Within PBE0-1/3, Mo₂Au₂O₇ (No. 2) is found to have a wavenumber of the lowest-lying optical phonon at the Brillouin zone centre (negative if imaginary) of 35.55 cm-1. Within GGA-PBEsol, AgGe₂P₃ (No. 44) is found to have a mean atomic volume of 21 Å³ per atom. Mo₂SSe₃ (No. 156) (ε_biax = +3% in the (0001) plane) was studied in r2SCAN+D3(BJ), where its strain perpendicular to the (0001) plane equals -1.192 %. Within rev-vdW-DF2, P₂SeS₂O₂ (No. 15) is found to have a density of states N(E) averaged over approximately EF ± 0.4 eV of 0.244 states/eV per atom. Within BLYP, Co₆BaAs₂ (No. 123) is found to have a density of states N(E) averaged over approximately EF ± 0.2 eV of 1.064 states/eV per atom, a spin polarization near EF of -58.97 % and a maximum local spin moment of 2.008 μB. Within GGA-PBEsol, Ag₃Ni₄Co (No. 65) is found to have a density of states N(E) averaged over approximately EF ± 0.2 eV of 1.253 states/eV per atom, a spin polarization near EF of -74.24 % and a maximum local spin moment of 1.866 μB. Within r²SCAN, Ni₅RuSi₆ (No. 25) is found to have a density of states N(E) averaged over approximately EF ± 0.4 eV of 0.255 states/eV per atom, an isotropic shear modulus μ (Hill approximation) of 94.05 GPa, an aggregate Young's modulus Y (VRH) of 243.6 GPa, a Poisson's ratio from the Hill-averaged bulk and shear moduli of 0.295, a longitudinal wave velocity of the polycrystalline aggregate of 6.950 km/s and an aggregate shear-wave velocity VS of 3.749 km/s. Bi₂TiHf₃As₂ (No. 156) was studied in HSEsol, where its mean atomic volume equals 21 Å³ per atom. Pt₃PdLa₄Si₄ (No. 5) was studied in PET-OMat-S (machine-learned potential), where its mean atomic volume equals 22 Å³ per atom. WTa₂SiC₄ (No. 156) was studied in rSCAN, where its calculated band gap equals 0.0 eV. Within r²SCAN, Nb (Im-3m) is found to have a lattice parameter along the a axis of 3.305 Å, a ρ of 8.550 g/cm3, a mean nearest-neighbor separation of 2.862 Å, a min. Nb–1NN distance of 2.862 Å and a longest center-to-vertex distance in the Nb coordination polyhedron of 2.862 Å. In the lab, it shows a = 3.3 Å (body-centred cubic, 300 K, X-ray diffraction) and a density of 8.569 g/cm³ (293 K). Ga3B3N4As2 (Amm2) was studied in SCAN+rVV10, where its ΔEf equals 0.0 eV per atom. Within PBEsol+DMFT, Re₂TiS₄Se₂ (No. 156) (at 2 GPa) is found to have a calculated band gap of 0.0 eV. Within r2SCAN+SOC, MnRh₃As₄ (No. 6) is found to have a density of states N(E) averaged over approximately EF ± 0.2 eV of 0.504 states/eV per atom, a maximum local spin moment of 3.424 μB and a maximum on-site orbital magnetic moment (absolute value) of 0.012 μB. SOCl₂ (No. 14) (at 1 GPa) was studied in HSE06+D3(BJ), where its calculated band gap equals 4.7 eV. SnInAuTe₄ (No. 82) was studied in r²SCAN, where its mean atomic volume equals 35 Å³ per atom.